Computed values

compound  symmetry  system  method  result  lab value
BaAl9Bi2Sb7Te  R3m  -  r2SCANh  calculated band gap 1.41 eV  -
TiMoTc2  Fm-3m  -  r2SCAN meta-GGA  net spin moment 0.00 μ_B/atom  -
NiV2N3  P63/mcm  -  r2SCAN meta-GGA  largest atomic magnetic moment 1.37 μB; μ_0M 0.00 T; unsigned degree of spin polarisation at E_F 0.00 %; energy of the lowest non-ferromagnetic order relative to the ferromagnetic state -19 meV per magnetic atom  -
Bi2Sb2Te3  R-3m  -  r2SCAN+D4  shear modulus 19 GPa; elastic modulus 48 GPa  -
Pd4Ag3Cd  I4/mmm  (213) surface  DFT (PBEsol)  surface formation energy 1.48 J/m2  -
Ti6O  P-31c  -  linear response in r2SCAN  electron-phonon interaction constant λ 0.48  -
CoNi3  P63/mmc  double counting: fixed, bands: r2scan, kelvin: 600  r2SCAN+DMFT at 600 K with a fixed double counting, paramagnetic, with an assumed rate for phonons  ρ_DMFT(600 K) 43 μΩ-cm  -
Ba7HfTi6O21  R3  -  r2SCAN meta-GGA  E_form -3.44 eV/atom  -
Si3As4  C2/m  temperature: 300  HSE06 hybrid DFT  HSE06 BTE lattice thermal conductivity κ_L in the best-conducting direction at 300 K 30.43 W m⁻¹ K⁻¹; isotropic average of κ_l at 300 K in the absence of isotopic disorder (HSE06 Boltzmann transport calculation) 13.88 W m⁻¹ K⁻¹; fractional four-phonon scattering rate Γ_4/Γ_tot of heat-carrying phonons at 300 K from the HSE06 Boltzmann transport equation (BTE) 8.1 %; phonon mean free path at which the normalized cumulative κ_L reaches 0.5 (BTE with HSE06, T = 300 K) 91.2 nm; κ_L along a at 300 K (HSE06, BTE) 2.78 W m⁻¹ K⁻¹; bb component of the lattice thermal conductivity tensor at 300 K (BTE with HSE06 force constants) 30.43 W m⁻¹ K⁻¹  -
delafossite CuInO2  R-3m  temperature: 300, grain: 50  r2SCAN+U  lattice thermal conductivity along the c axis at 300 K (BTE, r2SCAN+U) 38.67 W m⁻¹ K⁻¹; r2SCAN+U lattice thermal conductivity at 300 K for a grain size of 50 nm, normalized to the bulk value 34 %  -
MgSb2O6  P42/mnm  -  HSE06 hybrid DFT  calculated band gap 3.30 eV  optical gap = 4.3 eV (powder, optical)
Na2Li4Lu4O9  C2/m  -  HSE06 hybrid DFT  E_form -2.74 eV/atom  -